Calculated properties

Q: What does PET-OMat-S (machine-learned potential) give for PtPdSn2 (No. 164)?
A: The volume is 21 Å³ per atom.

Q: What does GGA-PBEsol give for NaAgCl2 (No. 38)?
A: The volume is 22 Å³ per atom.

Q: What does GGA-PBEsol give for KScO2 (No. 141)?
A: The volume is 14 Å³ per atom.

Task: estimate the MEAM (force field) result for CoNi (No. 166).
Answer: volume 11 Å³ per atom

Q: What does GGA-PBEsol give for GaAlN2 (No. 115)?
A: The volume is 11 Å³ per atom.

Task: estimate the r²SCAN result for gamma-TiH (P42/mmc).
Answer: volume 10 Å³ per atom

Task: estimate the LDA result for zinc blende ZnS ((001) biaxial strain, ε = +2.4%).
Answer: volume 19 Å³ per atom
When unstrained ZnS (F-43m) is measured, the volume is 20.51 Å³/atom (diffraction).

Q: What does MACE-MPA-0 (machine-learned potential) give for Zn2Sc2AlGaO8 (No. 6)?
A: The volume is 11 Å³ per atom.